Computed values

- ordered Mg<sub>0.2</sub>Zn<sub>0.8</sub>O [P3m1]: PBEsol volume 11.9 Å³ per atom
- ordered Rb<sub>0.5</sub>Li<sub>0.5</sub>Au [P4/mmm], at 2 GPa: MS2 near-Fermi-level density of states (DOS, window half-width ≈ 0.2 eV) 0.220 states/eV per atom
- Ta<sub>6</sub>PtPd [P4/mmm]: PET-OMat-S (machine-learned potential) bulk modulus K 202 GPa
- CdHgSTe [Pmm2]: SCAN calculated bandgap energy 0.00 eV
- θ-TaN [P-6m2], -0.5% biaxial strain in the (0001) plane: PBEsol volume 10.5 Å³ per atom; vs measured: unstrained TaN (P-6m2): volume = 10.78 Å³/atom (diffraction)
- ordered Hg<sub>0.5</sub>Zn<sub>0.5</sub>S [P3m1]: PBEsol lattice parameter along the a axis 3.948 angstrom, unit-cell parameter c 6.579 angstrom, density 6.172 g/cm^3, nearest-neighbor distance averaged over all atoms 2.378 angstrom
- ErTiC<sub>4</sub> [Pmmm]: PBEsol magnetic moment 0.40 μ_B/atom
- fluorite-type tin(IV) oxide: LAK calculated bandgap energy 1.01 eV; vs measured: SnO2 (rutile, P42/mnm): band gap = 3.8 eV (powder, UV-vis-NIR diffuse reflectance)
- Ge3Si [P3m1]: LDA (remark: without LO-TO splitting) maximum zone-center phonon frequency (no LO-TO splitting) 402 cm^-1
- AlGaMgO<sub>4</sub> [R3m], at 9 GPa: r2SCAN calculated minimum vertical band gap 4.012 eV
- ordered Cd<sub>0.75</sub>Hg<sub>0.25</sub>S<sub>0.75</sub>Se<sub>0.25</sub> [P3m1], +1.2% shear strain between [1-100] and [11-20]: SevenNet-0 (machine-learned potential) E<sub>strain</sub> 0.157 meV per atom, shearing stress 0.153 GPa
- Cu<sub>2</sub>NCl [C2]: PET-OMAD-S (machine-learned potential) lowest zone-center optical phonon frequency (negative if imaginary) 93.75 cm^-1